Computed values

OFR2 gives Zn₄Zr₃Si₂ in P6̄2m a calculated band gap of 0.00 eV.
r²SCAN gives CaTiF5 in C2/c a magnetic moment per atom of 0.14 μB per atom.
GGA-PBEsol gives FeMgLiO₃ in Imm2 (+1.5% uniaxial strain along [001], other dimensions held) (remark: doubtful: it relaxed to a cell whose proportions differ from the given one's by over 8%) a magnetic moment per atom of 0.00 μB per atom.
GGA-PBEsol predicts that AlRuCo in I4mm has an incompressibility of 214 GPa.
r²SCAN gives AlZnY in P6₃/mmc (-3.6% biaxial strain in the (0001) plane, other dimensions held) a strain energy of 39.34 meV/atom and a mean biaxial stress (tension positive) of -9.146 GPa.
r²SCAN predicts that HfNbF6 in I4/mmm has a lattice parameter a of 5.854 Å, a lattice parameter c of 8.285 Å, a volumetric mass density of 4.509 g/cc and a nearest-neighbor distance averaged over all atoms of 2.026 Å.
HSE gives Al₂SrAs₂ in R3̄m (remark: doubtful: it includes the strain energy of another functional's geometry) a heat of formation of -0.80 eV per atom.
GGA-PBEsol gives YbRbS₂ in P6₃/mmc an effective mass of electrons of 0.50 mₑ.
rev-vdW-DF2 predicts that LaFCl₂ in R3m (+0.5% uniaxial strain along [1-100]) (remark: doubtful: two programs disagree under rev-vdW-DF2) has a calculated smallest direct gap of 4.494 eV.
optB88-vdW gives PtTiS₂Se₂ in P3̄m1 an average volume per atom of 21.2 Å3/atom.
In experiments on unstrained ReSTe (F-43m), the volume is 21.11 Å³/atom (296 K, diffraction). GGA-PBEsol predicts that ReSTe in F4̄3m (+1% biaxial strain in the (111) plane) has an average volume per atom of 21.3 Å3/atom.
optPBE-vdW predicts that Co₂Ag₅S₄Br in Imm2 has a magnetic moment per atom of 0.00 μB per atom.